formula	symmetry	case	experiment	functional	remark	result
triclinic Cu16 Ga15 S8 Se24 W1	P1, No. 1	-	-	HSE	-	calculated E_g 0.79 eV
Th3P4-type Nd3Se4	-	-	-	r2SCAN+rVV10	-	enthalpy of formation -2.18 eV per atom
tetragonal Hg1 Li2 Se4 Si1	I-42m, No. 121	-	-	r2SCAN+rVV10	with most of the surface rearranged	elongation of the crystal's equilibrium form 1; flatness of the equilibrium crystal shape 1.07; area fraction of the dominant facet family in the Wulff shape 52 %; mean surface energy of the equilibrium morphology 0.48 J/m2; formation energy at a particle size of 5 nm -0.735 eV per atom; sphericity of the Wulff shape 0.95
Y5Si6	Cmmm	-	-	r²SCAN	-	net spin moment 0.00 μB per atom
rhombohedral Ba3 O8 V2	R-3m, No. 166	-	volume = 15.70 Å³/atom (diffraction)	r²SCAN	-	V/N 15.9 Å³ per atom
(1-10) triclinic As8 Au1 O32 Sr3 Zr4 surface	P1, No. 1	-	-	GGA-PBEsol	may be polar	surface formation energy 0.59 J/m2
trigonal O9 Sr4 Ta2	P-3c1, No. 165	-	-	r2SCAN+rVV10	-	enthalpy of formation -3.28 eV per atom
Y2TiSnO7	Imma	-	-	DD-r2SCANH with spin-orbit coupling	-	bandgap difference (lowest direct − fundamental, DD-r2SCANH) 0.20 eV
tetragonal Al1 Cu2 In1 Te4	I-4, No. 82	-	-	r²SCAN	-	ε_∞ (r2SCAN) 9.51
wolframite-type MnMoO4	P2/c	-	MnMoO4 (α, C2/m): density = 4.05 g/cm³ (297 K, pycnometry)	r2SCAN+U+rVV10	-	D_calc 5.26 g cm⁻³; energy relative to the most stable decomposition products -83 meV per atom
orthorhombic B6 La1 Mn2	Immm, No. 71	-	-	r²SCAN	-	shear modulus of elasticity 177 GPa; E 407 GPa
(001) beta′-As2Te3 surface	-	-	-	r2SCAN+rVV10	-	IP 4.97 eV
monoclinic ordered Sc0.25Ga0.75N	Cm, No. 8	-	-	HSE	-	calculated smallest valence-to-conduction band separation at the same k-point 3.46 eV; D_calc 5.31 g cm⁻³; energy relative to the most stable decomposition products 133 meV per atom
orthorhombic Na2 Ni1 P2	Cmcm, No. 63	-	-	r²SCAN	-	calculated E_g 0.20 eV
SbPO2F6	P-1	(1-10) surface	-	r2SCAN+rVV10	-	surface formation energy 0.16 J/m2
monoclinic As1 S2	C2/m, No. 12	-	-	HSE	-	calculated smallest valence-to-conduction band separation at the same k-point 1.83 eV
triclinic Ag2 Cd1 Ga2 S8 Zn3	P1, No. 1	-	-	r²SCAN	-	calculated E_g 1.99 eV
trigonal Bi2 Se5 Sn2	P-3m1, No. 164	-	-	vdW-DF-cx	-	enthalpy of formation -0.41 eV per atom
beta-WB	Cmcm	(150) surface	-	r²SCAN	-	work function φ 4.73 eV
trigonal Cu15 Te8	P3m1, No. 156	-	-	r²SCAN	-	shear modulus of elasticity 24 GPa; E 64 GPa
tetragonal Pt4 Ta11	P4_2/mnm, No. 136	-	-	r²SCAN	-	net spin moment 0.00 μB per atom
triclinic Ag16 Pd1 S8 Se16 Sn7	P1, No. 1	-	-	r2SCAN+rVV10	-	V/N 25.4 Å³ per atom
monoclinic In5 P3 Te3	Cm, No. 8	-	-	HSE	-	V/N 30.1 Å³ per atom
NiAsO4	I41md	-	-	HSE	-	calculated E_g 1.30 eV
Sc2Ir5GeB2	P4/mbm	-	-	r²SCAN	-	enthalpy of formation -0.84 eV per atom
Sr3Ga2O6	P21/c	-	-	HSE	-	V/N 17.3 Å³ per atom
tetragonal ordered Sn0.25Ge0.25Si0.5	I-42d, No. 122	-	-	derived from HSE06, and from the study of doping limits (r2SCAN, against HSE06's band edges)	-	energy difference between the n-type and p-type doping limits 2.73 eV
(0001) hexagonal Cu3 Pt2 Tb1 surface	P6/mmm, No. 191	-	-	r²SCAN	-	surface formation energy 1.69 J/m2
tetragonal Pd2 Ta3	I4/mmm, No. 139	-	-	GGA-PBEsol	-	shear modulus of elasticity 67 GPa; E 183 GPa
(21-31) hexagonal Al1 Ce1 Ni1 surface	P-62m, No. 189	spin polarization neglected	-	r²SCAN	-	surface formation energy 1.53 J/m2
rhombohedral Ba3 Cr2 O8	R-3m, No. 166	-	volume = 15.68 Å³/atom (296 K, diffraction)	r2SCAN+rVV10	-	V/N 15.4 Å³ per atom
orthorhombic In2 O2 Y5	Imma, No. 74	-	-	r2SCAN+rVV10	-	bulk modulus K 76 GPa